First-principles data

According to hybrid DFT (HSE06), Sn$_{\mathrm{Y}}$ in Y$_2$Si$_2$O$_7$ (yttrium pyrosilicate) (P2$_1$/m, monoclinic) (1/8 substitution) has an a-axis lattice constant of 5.041 Å, a unit cell dimension b of 8.070 Å, a lattice parameter c of 7.345 Å, an average distance from the dopant site to its 7 nearest neighbors of 2.389 Å and a change in cell volume per atom of -0.131 %. At the PET-OMat-S (machine-learned potential) level, ZrTi6Ge4 (R-3m) shows an E$_{form}$ of -0.63 eV atom⁻¹. According to DFT (r2SCAN), α-K$_3$NiO$_2$ has an a-axis lattice constant of 6.023 Å and a lattice parameter c of 13.75 Å. Measurements on it find a = 6.034, c = 14.062 Å (303 K, powder X-ray diffraction). At the PBEsol+DMFT level, Ta$_{\mathrm{Cu}}$ in triclinic copper tungstate (1/4 substitution) (remark: not the ground state) shows a largest long-lived d-shell local moment in the paramagnetic state of 0.000 Bohr magnetons and a maximum equal-time d-shell moment of 0.250 Bohr magnetons. According to hybrid DFT (HSE06), Fe$_{\mathrm{Ni}}$ in NiC$_2$N$_2$S$_2$ (C2/m, monoclinic) (1/4 substitution) has a calculated widest DOS gap near the Fermi level E$_F$ of 2.332 eV, a calculated E$_{gap}$ (HOMO-LUMO) of 2.332 eV, a total spin moment per cell of 7.999 Bohr magnetons and a maximum site-projected spin moment of 1.906 Bohr magnetons. Experimentally, undoped NiC2N2S2 (C2/m) has a band gap of 2.5 eV (powder, diffuse reflectance). At the DFT (r2SCAN) level, neutral V$_{\mathrm{In}}$ (5-fold site) in Sr$_2$CaPd$_4$In$_3$ (P$\bar{4}$m2, tetragonal) (30-atom supercell) shows an electronic density of states near the Fermi level (within about 0.4 eV) of 0.491 states/eV per atom. At the DFT-LDA level, Zn substituting for Al (site 1 of 3) in CuAl5 (P4/mmm) (1 in 20) shows an electronic density of states near the Fermi level (within about 0.4 eV) of 0.338 states/eV per atom. At the PBEsol+DMFT level, the (10-10) surface of Ti6Ga2As (P-62m) (18.1 Å film) shows a largest long-lived d-shell local moment in the paramagnetic state of 0.616 Bohr magnetons, a maximum equal-time d-shell moment of 1.757 Bohr magnetons and a quasiparticle mass enhancement factor m*/m$_b$ of 1.318. According to BEEF-vdW, Hf$_3$Zr$_4$TiN$_8$ (Cm, monoclinic) has an electronic density of states near the Fermi level (within about 0.4 eV) of 0.346 states/eV per atom. At the r2SCAN+SOC level, Zn$_{\mathrm{Al}}$ (next to 12 Al) in NiAl$_7$ (Fm$\bar{3}$m, cubic) (1/28 substitution) shows an electronic density of states near the Fermi level (within about 0.4 eV) of 0.421 states/eV per atom. At the DFT (r2SCAN) level, SnPb$_2$Ge$_2$Si (Cm, monoclinic) shows an average distance from Ge to its 4 nearest neighbors of 2.638 Å and an average distance from Pb to its 4 nearest neighbors of 2.793 Å. According to DFT (PBEsol), Ni3PdAu2Zn2 (Fmmm) (remark: doubtful: the cell and its end members may not have kept one structure) has a ΔH$_{mix}$ relative to Ni$_2$AuZn (P4/mmm) and Pd$_2$AuZn (P4/mmm) of 19.52 meV atom⁻¹.